{"compound": "MnGe", "space_group": "P213", "system": "at 5 GPa", "method": "CHGNet 0.3.0 (machine-learned potential)", "remark": "without LO-TO splitting", "ω_max(Γ) [1/cm]": 226}
{"compound": "GaW4GeC2", "space_group": "P-6m2", "system": "on the lattice of V4GaGeC2", "method": "PBEsol", "phonon resistivity ρph perpendicular to c at T = 300 K [μΩ·cm]": 19.88, "phonon-limited electrical resistivity ρc at 300 K [μΩ·cm]": 61.99, "electron-phonon coupling strength λ": 0.860, "conduction-electron mean free path at 300 K [nm]": 3.804}
{"compound": "Sn5InNi2Sr2", "space_group": "Amm2", "method": "r²SCAN+rVV10", "cell volume per atom [Å3/atom]": 24.1}
{"compound": "GaLu3C2F4", "space_group": "Cm", "method": "HSE06", "calculated minimum vertical band gap [eV]": 2.685}
{"compound": "ZnBaO2", "space_group": "Cmcm", "system": "at 15 GPa", "method": "rigid-ion Morse (force field)", "cell volume per atom [Å3/atom]": 13.6, "experiment": "ZnBaO2 (P3121) at ambient pressure: volume = 16.84 Å³/atom (diffraction)"}
{"compound": "PtZrS4", "space_group": "C2/m", "method": "PET-OMat-S+D3(BJ) (machine-learned potential)", "cell volume per atom [Å3/atom]": 19.7}
{"compound": "Ag2SbOF5", "space_group": "Imm2", "method": "PBEsol", "effective mass of electrons [m_0]": 0.53}
{"compound": "ZrCa6Se8", "space_group": "Fm-3m", "system": "+1.2% biaxial strain in the (111) plane", "method": "PBEsol", "cell volume per atom [Å3/atom]": 26.7}
{"compound": "Pb2TeBrCl", "space_group": "C2/m", "method": "rSCAN", "remark": "doubtful: it includes the strain energy of another functional's geometry", "formation energy per atom [eV atom⁻¹]": -0.93}
{"compound": "ZnAl2SeTe3", "space_group": "P1", "method": "r2SCAN", "a-axis length [Å]": 5.936, "b [Å]": 5.945, "lattice parameter c [Å]": 7.143, "volumetric mass density [g/cm^3]": 4.697, "average nearest-neighbor distance [Å]": 2.523, "shortest Te–neighbor distance in the first coordination shell [Å]": 2.625}
{"compound": "Cu2CdSiSe2Te2", "space_group": "C2", "method": "SCAN+rVV10", "remark": "doubtful: it includes the strain energy of another functional's geometry", "formation energy per atom [eV atom⁻¹]": -0.28}
{"compound": "SrZnO2", "space_group": "R-3m", "system": "at 12 GPa", "method": "r2SCAN", "cell volume per atom [Å3/atom]": 16.1, "experiment": "SrZnO2 (Pnma) at ambient pressure: volume = 13.90 Å³/atom (diffraction)"}